When GeO2 (P42/mnm) is measured, the volume is 9.22 Å³/atom (diffraction). With HSE06, we obtain for rutile GeO₂ a volume of 9.3 Å³ per atom.
Calculations on orthorhombic MoRuSi (Pnma) with PBEsol yield a volume of 13.8 Å³ per atom.
Calculations on orthorhombic BaCo₂GaAs (Cmme) (SL with (m, n) = (2, 2)) with PET-OMat-S (machine-learned potential) yield a volume of 20.2 Å³ per atom.
With EAM (force field), we obtain for MoPt2Co (Cmcm) a volume of 14.3 Å³ per atom.
In experiments on IrGe (Pnma), the volume is 15.37 Å³/atom (diffraction). Calculations on orthorhombic IrGe (Pnma) with r2SCAN yield a volume of 15.7 Å³ per atom.
With SevenNet-l3i5 (machine-learned potential), we obtain for monoclinic Mg₄Y₆AlZn (P2/c) (SL with (m, n) = (2, 2)) a volume of 25.8 Å³ per atom.
Calculations on cubic Rb₂ZrI₆ (Fm-3m) with r2SCAN yield a volume of 44.3 Å³ per atom.
Calculations on rhombohedral MgGeP₂ (R3m) with r2SCAN yield a volume of 22.5 Å³ per atom.